Calculated properties

Task: estimate the PET-OMAD-S (machine-learned potential) result for delafossite YCuO2 (R-3m).
Answer: Hill shear modulus 54.13 GPa, Hill-averaged Young's modulus 141.7 GPa, elastic constant C11 195.4 GPa, elastic constant C12 56.94 GPa, elastic constant C13 88.97 GPa and elastic constant C33 285.4 GPa

Experimentally, MgO (Fm-3m) at ambient pressure has a C11 of 293 GPa (single crystal). Experimentally, MgO (cubic, Fm-3m) at ambient pressure has a Young's modulus of 320 GPa. Experimentally, MgO (periclase, Fm-3m) at ambient pressure has a C12 of 95.6 GPa and a C44 of 155 GPa (single crystal, 298 K, adiabatic). Experimentally, MgO (rock salt, Fm-3m) at ambient pressure has a shear modulus of 130 GPa (293 K).
Q: What does PBEsol give for rock-salt magnesium monoxide (6 GPa)?
A: The Hill shear modulus is 138.4 GPa, the Hill-averaged Young's modulus is 331.2 GPa, the elastic constant C11 is 345.5 GPa, the elastic constant C12 is 99.90 GPa and the elastic constant C44 is 150.0 GPa.

When Re (P63/mmc) is measured, the shear modulus is 178 GPa and the Young's modulus is 470 GPa (soft). When Re (hcp (A3), P63/mmc) is measured, the Poisson's ratio is 0.286.
Task: estimate the PET-OMAD-S (machine-learned potential) result for face-centered cubic rhenium.
Answer: Hill shear modulus 146.7 GPa, Hill-averaged Young's modulus 388.5 GPa, elastic constant C11 532.2 GPa, elastic constant C12 285.4 GPa, elastic constant C44 164.7 GPa and isotropic Poisson ratio (VRH) 0.324

In the lab, CdS (P63mc) shows a Poisson's ratio of 0.364 (isotropic average of measured elastic constants) and a transverse speed of sound of 1.79 km/s. In the lab, CdS (hexagonal, P63mc) shows a shear modulus of 15 GPa (polycrystal, 293 K) and a Young's modulus of 42 GPa (polycrystal, 293 K). In the lab, CdS (hexagonal, point group 6mm, P63mc) shows a longitudinal speed of sound of 4500 m/s (single crystal, extensional mode).
Q: What does PBEsol give for rock-salt cadmium monosulfide?
A: The Hill shear modulus is 38.33 GPa, the Hill-averaged Young's modulus is 99.87 GPa, the energy relative to wurtzite is 84.77 meV per atom, the isotropic Poisson ratio (VRH) is 0.303, the longitudinal sound speed in the polycrystalline material is 4.723 km/s and the shear sound speed (polycrystalline) is 2.512 km/s.

As measured, CaO (Fm-3m) has a shear modulus of 81.2 GPa (lime, 298 K), a Young's modulus of 200 GPa (ceramic), a C11 of 224 GPa (cubic), a C12 of 61 GPa (rock-salt, single crystal, 300 K), a C44 of 80.6 GPa (cubic) and a Poisson's ratio of 0.21 (lime).
Q: What does LDA give for rock-salt burnt lime (#225)?
A: The Hill shear modulus is 86.99 GPa, the Hill-averaged Young's modulus is 213.1 GPa, the elastic constant C11 is 261.2 GPa, the elastic constant C12 is 63.16 GPa, the elastic constant C44 is 79.79 GPa and the isotropic Poisson ratio (VRH) is 0.225.

Task: estimate the PBEsol result for cadmium zirconate (#148).
Answer: Hill shear modulus 45.83 GPa, Hill-averaged Young's modulus 124.7 GPa, elastic constant C11 268.4 GPa, elastic constant C12 157.0 GPa and elastic constant C13 95.98 GPa

Q: What does PET-OMAD-S (machine-learned potential) give for Sc3TiRu4 (Im-3m)?
A: The Hill shear modulus is 58.30 GPa, the Hill-averaged Young's modulus is 155.5 GPa, the ω_max(Γ) of the simulation cell is 290.1 cm-1, the ΔH_mix relative to ScRu (Pm-3m) and TiRu (Pm-3m) is 1.237 meV per atom, the isotropic Poisson ratio (VRH) is 0.333 and the longitudinal sound speed in the polycrystalline material is 5.417 km/s.

Task: estimate the PBEsol result for AlInN2 (#166) (+1% (0001) biaxial strain).
Answer: Hill shear modulus 127.2 GPa, Hill-averaged Young's modulus 314.9 GPa, elastic constant C11 381.4 GPa, elastic constant C12 122.1 GPa and elastic constant C13 86.54 GPa

Q: What does PET-OMAD-S (machine-learned potential) give for C2Hf2NTi (#156)?
A: The Hill shear modulus is 172.9 GPa, the Hill-averaged Young's modulus is 418.1 GPa, the elastic constant C11 is 463.6 GPa, the elastic constant C12 is 121.1 GPa, the elastic constant C13 is 136.7 GPa and the elastic constant C33 is 438.9 GPa.

Q: What does PET-OMAD-S (machine-learned potential) give for defect chalcopyrite cadmium selenogallate?
A: The Hill shear modulus is 19.90 GPa, the Hill-averaged Young's modulus is 50.29 GPa, the elastic constant C11 is 52.00 GPa, the elastic constant C12 is 22.46 GPa, the elastic constant C13 is 29.43 GPa and the elastic constant C33 is 53.02 GPa.

Task: estimate the PET-OMat-S (machine-learned potential) result for HfPtRuSi2 (#119).
Answer: Hill shear modulus 83.73 GPa, Hill-averaged Young's modulus 220.1 GPa, elastic constant C11 291.0 GPa, elastic constant C12 174.6 GPa, elastic constant C13 123.2 GPa and elastic constant C33 352.8 GPa

Experiment gives CsF (Fm-3m) at ambient pressure a C12 of 12.45 GPa (300 K). Experiment gives CsF (NaCl structure, Fm-3m) at ambient pressure a shear modulus of 9.61 GPa (polycrystal, 298 K, Voigt-Reuss-Hill average of single-crystal constants, from single-crystal elastic constants), a Young's modulus of 25.41 GPa (polycrystal, 298 K, Voigt-Reuss-Hill average of single-crystal constants, from single-crystal elastic constants), a C11 of 44.06 GPa and a Poisson's ratio of 0.323 (polycrystal, 298 K, Voigt-Reuss-Hill average of single-crystal constants, from single-crystal elastic constants). Experiment gives CsF (rocksalt, Fm-3m) at ambient pressure a C44 of 8 GPa (298 K, room-temperature data).
Q: What does PET-OMAD-S (machine-learned potential) give for B1 caesium fluoride (1 GPa)?
A: The Hill shear modulus is 11.69 GPa, the Hill-averaged Young's modulus is 30.92 GPa, the elastic constant C11 is 57.00 GPa, the elastic constant C12 is 15.17 GPa, the elastic constant C44 is 7.75 GPa and the isotropic Poisson ratio (VRH) is 0.323.

Q: What does PBEsol give for Li2CuSb (F-43m)?
A: The Hill shear modulus is 39.19 GPa, the Hill-averaged Young's modulus is 96.29 GPa, the elastic constant C11 is 82.82 GPa, the elastic constant C12 is 47.24 GPa and the elastic constant C44 is 66.00 GPa.

Task: estimate the PET-OMat-S (machine-learned potential) result for NRuTa (#129).
Answer: Hill shear modulus 161.2 GPa, Hill-averaged Young's modulus 407.0 GPa, elastic constant C11 493.2 GPa, elastic constant C12 244.8 GPa, elastic constant C13 158.9 GPa and elastic constant C33 465.7 GPa

Task: estimate the PET-OMAD-S (machine-learned potential) result for AgMgPdSn (F-43m).
Answer: Hill shear modulus 25.24 GPa, Hill-averaged Young's modulus 69.73 GPa, elastic constant C11 107.5 GPa, elastic constant C12 92.86 GPa, elastic constant C44 53.85 GPa and isotropic Poisson ratio (VRH) 0.381

As measured, SiC (phase not stated) at ambient pressure has a shear modulus of 186 GPa. As measured, SiC (α, P63mc) has a Young's modulus of 450 GPa (pressureless-sintered dense commercial ceramic).
Q: What does PBEsol give for 2H-SiC (P63mc) (at 2 GPa)?
A: The Hill shear modulus is 186.1 GPa, the Hill-averaged Young's modulus is 440.0 GPa, the elastic constant C11 is 514.6 GPa, the elastic constant C12 is 118.2 GPa and the elastic constant C13 is 63.05 GPa.

Task: estimate the PET-OMAD-S (machine-learned potential) result for AlCuIr (#216).
Answer: Hill shear modulus 14.25 GPa, Hill-averaged Young's modulus 41.60 GPa, elastic constant C11 184.6 GPa, elastic constant C12 163.5 GPa, elastic constant C44 17.45 GPa and isotropic Poisson ratio (VRH) 0.459

Task: estimate the PBEsol result for layered LiRhO2 (R-3m).
Answer: Hill shear modulus 51.24 GPa, Hill-averaged Young's modulus 136.1 GPa, elastic constant C11 260.7 GPa, elastic constant C12 122.8 GPa, elastic constant C13 76.70 GPa and elastic constant C33 163.8 GPa

Task: estimate the MACE-MPA-0 (machine-learned potential) result for barium aluminum tantalate (#225).
Answer: Hill shear modulus 93.41 GPa, Hill-averaged Young's modulus 234.6 GPa, isotropic Poisson ratio (VRH) 0.256, longitudinal sound speed in the polycrystalline material 6.214 km/s, shear sound speed (polycrystalline) 3.560 km/s and Debye temperature ΘD from the average sound velocity 500.3 K

Q: What does MACE-MPA-0 (machine-learned potential) give for BiLi6Sb (#123) (superlattice period 1 + 1)?
A: The Hill shear modulus is 25.50 GPa, the Hill-averaged Young's modulus is 59.76 GPa, the isotropic Poisson ratio (VRH) is 0.172, the longitudinal sound speed in the polycrystalline material is 3.902 km/s, the shear sound speed (polycrystalline) is 2.456 km/s and the Debye temperature ΘD from the average sound velocity is 305.5 K.

When GaAs (F-43m) at ambient pressure is measured, the shear modulus is 46.6 GPa, the Young's modulus is 119 GPa (single crystal), the C11 is 118.8 GPa (single crystal, 298 K, adiabatic) and the C12 is 53.72 GPa (single crystal, 300 K). When GaAs (zincblende, F-43m) at ambient pressure is measured, the C44 is 59.44 GPa (single crystal, 298 K, adiabatic).
Task: estimate the PBEsol result for cubic gallium monoarsenide (2 GPa).
Answer: Hill shear modulus 44.29 GPa, Hill-averaged Young's modulus 111.9 GPa, elastic constant C11 119.0 GPa, elastic constant C12 58.62 GPa and elastic constant C44 57.24 GPa

Q: What does PET-OMAD-S (machine-learned potential) give for K2Li2TeS (Imma)?
A: The Hill shear modulus is 13.88 GPa, the Hill-averaged Young's modulus is 34.07 GPa, the ω_max(Γ) of the simulation cell is 374.7 cm-1, the ΔH_mix relative to KLiTe (P4/nmm) and KLiS (P4/nmm) is 28.25 meV per atom, the isotropic Poisson ratio (VRH) is 0.227 and the longitudinal sound speed in the polycrystalline material is 3.780 km/s.

As measured, AuCu3 (Pm-3m) has a C11 of 190.7 GPa (fcc, single crystal, ordered), a C12 of 138.3 GPa (fcc, single crystal, ordered) and a C44 of 66.3 GPa (single crystal). As measured, AuCu3 (fcc, Fm-3m) has a Young's modulus of 114.74 GPa (polycrystal).
Task: estimate the PET-OMAD-S (machine-learned potential) result for L12 AuCu3 (Pm-3m).
Answer: Hill shear modulus 48.43 GPa, Hill-averaged Young's modulus 131.3 GPa, elastic constant C11 191.4 GPa, elastic constant C12 130.9 GPa, elastic constant C44 66.40 GPa and isotropic Poisson ratio (VRH) 0.355

Q: What does MACE-MPA-0 (machine-learned potential) give for TaW2 (#139)?
A: The Hill shear modulus is 125.2 GPa, the Hill-averaged Young's modulus is 332.9 GPa, the elastic constant C11 is 530.6 GPa, the elastic constant C12 is 216.7 GPa, the elastic constant C13 is 224.6 GPa and the elastic constant C33 is 544.6 GPa.